YNi$_4$PSe$_4$ (space group R3)
functional: r2SCAN+rVV10
theoretical density: 5.84 g/cm^3
energy relative to competing phases: 75 meV/atom
cohesive energy: 4.63 eV atom⁻¹
electronic density of states at the Fermi level N(E$_F$): 0.40 per eV per atom

W-Cr compound W$_4$Cr (space group R-3m), double counting: fixed, bands: pbesol, kelvin: 600
functional: PBEsol+DMFT at 600 K with a fixed double counting, paramagnetic
DMFT bandgap E$_g$ in the PM phase: 0.0 eV
effective mass enhancement from dynamical mean-field theory: 1.10
DMFT Sommerfeld coefficient C$_{el}$/T per formula unit: 6.7 mJ/(mol K²)
DMFT local moment m$_{loc}$ on long timescales: 0.16 Bohr magnetons
equal-time local moment from DMFT: 1.92 Bohr magnetons

cesium silver gold arsenide Cs$_3$AgAu$_2$As$_2$ (space group C2/m)
functional: HSE06
computed bandgap energy: 1.7 eV

AlMoSiO$_5$ (space group Pmc2$_1$)
functional: r2SCAN
maximum local moment m$_{max}$: 1.24 Bohr magnetons
saturation magnetization: 0.00 T
FM stabilisation energy against the most favourable competing order: -335 meV per magnetic atom

Sr$_8$Se$_5$S$_2$ (space group I4/mmm)
functional: r2SCANh
remark: the crystal is unstable
energy cost of selenium loss to the elemental solid: 4.72 eV per Se atom

PtIn$_2$GeS$_5$ (space group P-1)
functional: r2SCAN+rVV10
volume per atom: 21 Å³/atom

yttrium magnesium gold oxide YMgAuO$_3$ (space group Cm)
functional: r2SCAN
net magnetic moment μ: 0.0 μB per atom

SrCoSc2S6 (space group Cm)
functional: r2SCAN
volume per atom: 20 Å³/atom

Nb-V-Au-Hg compound Nb$_2$V$_{10}$Au$_3$Hg (space group Pmmm), (221)-oriented surface
functional: PBEsol
specific surface energy: 2.4 J/m2

nickel hafnium oxide Ni$_3$HfO$_5$ (space group Pmma)
functional: r2SCAN+U
theoretical density: 7.46 g/cm^3
energy relative to competing phases: 51 meV/atom

Ta2MoC2 (space group P4/nmm)
functional: r2SCAN
theoretical density: 13.30 g/cm^3
energy relative to competing phases: 8 meV/atom
cohesive energy: 7.91 eV atom⁻¹
electronic density of states at the Fermi level N(E$_F$): 0.33 per eV per atom

Ti-Mo-Al compound Ti$_2$Mo$_3$Al$_5$ (space group P2$_1$/m)
functional: r2SCAN
theoretical density: 5.61 g/cm^3
energy relative to competing phases: 31 meV/atom
cohesive energy: 4.78 eV atom⁻¹
electronic density of states at the Fermi level N(E$_F$): 0.40 per eV per atom

GdIn3O6 (space group P21/c)
functional: r2SCAN
remark: the magnetic order is undecided
maximum local moment m$_{max}$: 6.88 Bohr magnetons

copper gold oxide Cu$_2$Au$_2$O$_3$ (space group I4$_1$/amd)
functional: r2SCAN+rVV10
maximum local moment m$_{max}$: 0.59 Bohr magnetons
saturation magnetization: 0.00 T
FM stabilisation energy against the most favourable competing order: -36.4 meV per magnetic atom

ZrFe2Cu (space group R3m)
functional: r2SCAN
volume per atom: 14 Å³/atom

Al$_2$TeS$_5$ (space group P1)
functional: r2SCAN+rVV10
theoretical density: 2.95 g/cm^3
energy relative to competing phases: 59 meV/atom
cohesive energy: 3.90 eV atom⁻¹

zirconium nickel silicide ZrNiSi (space group F-43m)
functional: r2SCANh
computed minimum vertical gap between the valence and conduction bands: 1.59 eV
theoretical density: 6.12 g/cm^3
energy relative to competing phases: 47 meV/atom

Li2FeF4 (space group I41/amd)
functional: r2SCAN+U
volume per atom: 10 Å³/atom

MgRu2O5 (space group Pmn21)
functional: r2SCAN
maximum local moment m$_{max}$: 0.95 Bohr magnetons
saturation magnetization: 0.00 T
absolute spin polarisation at the Fermi level: 0.00 %

hexagonal Al$_4$SiC$_4$
functional: HSE06
computed bandgap energy: 1.1 eV
experimental value: band gap 2.4 eV (hexagonal, single crystal, UV-Vis-NIR transmittance)

SrPtAs$_2$O$_5$ (space group Pmmn)
functional: r2SCAN
theoretical density: 6.05 g/cm^3
energy relative to competing phases: 125 meV/atom
cohesive energy: 4.68 eV atom⁻¹

CuMoTe$_2$S$_6$ (space group Pm)
functional: r2SCAN+rVV10
theoretical density: 4.12 g/cm^3
energy relative to competing phases: 79 meV/atom
cohesive energy: 3.64 eV atom⁻¹
electronic density of states at the Fermi level N(E$_F$): 0.16 per eV per atom

molybdenum pentoxide (space group Pnna)
functional: r2SCAN+U
shear modulus: 27 GPa
Young's modulus E: 68 GPa

potassium lithium tin nitride K$_4$LiSn$_2$N$_3$ (space group P31m)
functional: r2SCAN
volume per atom: 20 Å³/atom